| Crystal | Symmetry | System | Theory | Remark | Volume [Å³/atom] | measured |
|---|---|---|---|---|---|---|
| Al1 N2 W1 | P3m1, trigonal | +1.2% biaxial strain in the (0001) plane | AM05 | - | 11 | - |
| Br1 Ga1 S1 | Pmmn, orthorhombic | -3.6% uniaxial strain along [010] | revPBE+D3 | - | 23 | - |
| C1 Hf4 N3 | C2/m, monoclinic | C2/m order with 38% unlike pairs | PET-OMAD-S (machine-learned potential) | - | 12 | - |
| wurtzite GaAs | P63mc | - | PBEsol | - | 23 | GaAs (F-43m): volume 22.59 Å³/atom (diffraction) |
| ZrCo6Ge6 | P6/mmm | +1.5% biaxial strain in the (0001) plane | LDA | - | 13 | unstrained ZrCo6Ge6 (P6/mmm): volume 13.32 Å³/atom (diffraction) |
| CuPt-ordered GaP0.5As0.5 | - | - | SevenNet-l3i5 (machine-learned potential) | - | 22 | - |
| HfZrVN3 | P3m1 | - | PBEsol | doubtful | 11 | - |
| ordered GaTe0.25Se0.5S0.25 | P3m1, trigonal | - | PBE+D3 | - | 26 | - |
| TiV3O8 | Cmmm | - | PBE | - | 10 | - |
| B1 C2 Co7 Zn5 | Pmma, orthorhombic | - | PBE | - | 10 | - |
| bcc molybdenum | - | at 10 GPa | r2SCAN+rVV10 | - | 15 | Mo (Im-3m) at ambient pressure: volume 15.59 Å³/atom (diffraction) |
| CuBr | Pa-3 | - | SevenNet-0 (machine-learned potential) | - | 21 | CuBr (F-43m): volume 23.09 Å³/atom (diffraction) |